Calculated properties

NiSiP (F-43m) | r²SCAN | atomic volume: 13.6 Å^3/atom
BiCo4In4Sb3 (No. 215) | r²SCAN-L | atomic volume: 20.1 Å^3/atom
CaAlSnH (P3m1) | r²SCAN+D3(BJ) | atomic volume: 20.2 Å^3/atom
GeMn3Nb2 (No. 166) | BLYP | atomic volume: 14.5 Å^3/atom
CaMgPH (R-3m), +2% biaxial strain in the (11-20) plane | HSE03 | atomic volume: 19.1 Å^3/atom
AgAuGa4In2La2 (No. 5) | r²SCAN+SOC | atomic volume: 22.1 Å^3/atom
La2Rh4ZnGe3 (P-4m2) | HSEsol | atomic volume: 17.9 Å^3/atom
NiAs-type BiRh | r²SCAN | atomic volume: 21.0 Å^3/atom [measured: volume = 20.55 Å³/atom (diffraction)]
C2La5SiSnY (No. 71) | PBEsol | atomic volume: 25.9 Å^3/atom
Au2ScSn (No. 123) | AM05 | atomic volume: 19.0 Å^3/atom
ScCoPdIn (F-43m) | HSE06 | atomic volume: 16.9 Å^3/atom
Ba2H6Zn (No. 164) | revTPSS | atomic volume: 13.1 Å^3/atom